DFT results

Q: What does PET-MAD-S 1.6 (machine-learned potential) give for orthorhombic SrPbZnSb₂ in Cmc2₁, No. 36?
A: The bulk modulus K is 35 GPa.

Q: What does PET-OMat-S (machine-learned potential) give for triclinic Mn₃Fe₆Ni₄Pt₂ in P1̄, No. 2?
A: The bulk modulus K is 104 GPa.

Q: What does r²SCAN+D3(BJ) give for Ba4PdCuZn2 in P-6m2?
A: The bulk modulus K is 17 GPa.

Q: What does SOGGA11 give for orthorhombic Ga₂NP in Pmn2₁, No. 31?
A: The bulk modulus K is 121 GPa.

Task: estimate the DFT-PBEsol result for hexagonal In₃AuAl₃Ge₂ in P6̄2m, No. 189.
Answer: bulk modulus K 73 GPa

Task: estimate the MACE-MPA-0 (machine-learned potential) result for monoclinic ordered Ba₀.₅Ca₀.₅YO₄ in Cm, No. 8.
Answer: bulk modulus K 67 GPa

Task: estimate the MACE-MPA-0 (machine-learned potential) result for orthorhombic ordered Ta₀.₅Nb₀.₅Mo₇ in Cmmm, No. 65.
Answer: bulk modulus K 305 GPa

Task: estimate the EAM (force field) result for FeCoPdNi in P2/m.
Answer: bulk modulus K 156 GPa

Q: What does DFT-PBEsol give for tetragonal Ca₂Cu₂BiSb in P4̄m2, No. 115?
A: The bulk modulus K is 59 GPa.

Task: estimate the SevenNet-l3i5 (machine-learned potential) result for orthorhombic TiCo₃Pt₅ in Imm2, No. 44.
Answer: bulk modulus K 211 GPa

Q: What does DFT-HSE06 give for tetragonal Ba₂RuZnN in P4/mmm, No. 123?
A: The bulk modulus K is 59 GPa.

In experiments on InSb (zincblende, F-43m), the bulk modulus is 47 GPa.
Task: estimate the PET-MAD-S 1.6 (machine-learned potential) result for rhombohedral indium antimonide in R3̄m, No. 166.
Answer: bulk modulus K 51 GPa

Task: estimate the PET-OMat-S (machine-learned potential) result for Cd8Cu in C2/m.
Answer: bulk modulus K 41 GPa

Task: estimate the PET-MAD-S 1.6 (machine-learned potential) result for Fr3CuAg2As2 in C2/m.
Answer: bulk modulus K 22 GPa

As measured, NiAl (Pm-3m) has a bulk modulus of 158 GPa.
Task: estimate the AM05+SOC result for B2 nickel monoaluminide.
Answer: bulk modulus K 172 GPa

Q: What does DFT-PBEsol give for FrKNaSb in P-3m1?
A: The bulk modulus K is 11 GPa.

Task: estimate the DFT-PBEsol result for KLiMnCl6 in P312.
Answer: bulk modulus K 16 GPa

Q: What does MACE-MPA-0 (machine-learned potential) give for hexagonal Lu₂CN₂O₂ in P6₃/mmc, No. 194 (in the unit cell of In₂CN₂O₂)?
A: The bulk modulus K is 158 GPa.

Task: estimate the DFT-r2SCAN result for cubic Pt₃ZrO in Pm3̄m, No. 221.
Answer: bulk modulus K 193 GPa

Q: What does DFT-r2SCAN give for trigonal W₅SiN₆ in P3m1, No. 156?
A: The bulk modulus K is 310 GPa.

Task: estimate the SevenNet-0 (machine-learned potential) result for cubic NaScRuH₆ in F4̄3m, No. 216.
Answer: bulk modulus K 71 GPa

Q: What does PET-OMat-S (machine-learned potential) give for cubic NbNi₄Co in F4̄3m, No. 216?
A: The bulk modulus K is 210 GPa.

Q: What does PET-OMat-S (machine-learned potential) give for trigonal V₃Mo₂Cr₄ in P3̄m1, No. 164?
A: The bulk modulus K is 224 GPa.

Q: What does DFT-HSE06 give for rhombohedral Y₂SiSe in R3̄m, No. 166?
A: The bulk modulus K is 69 GPa.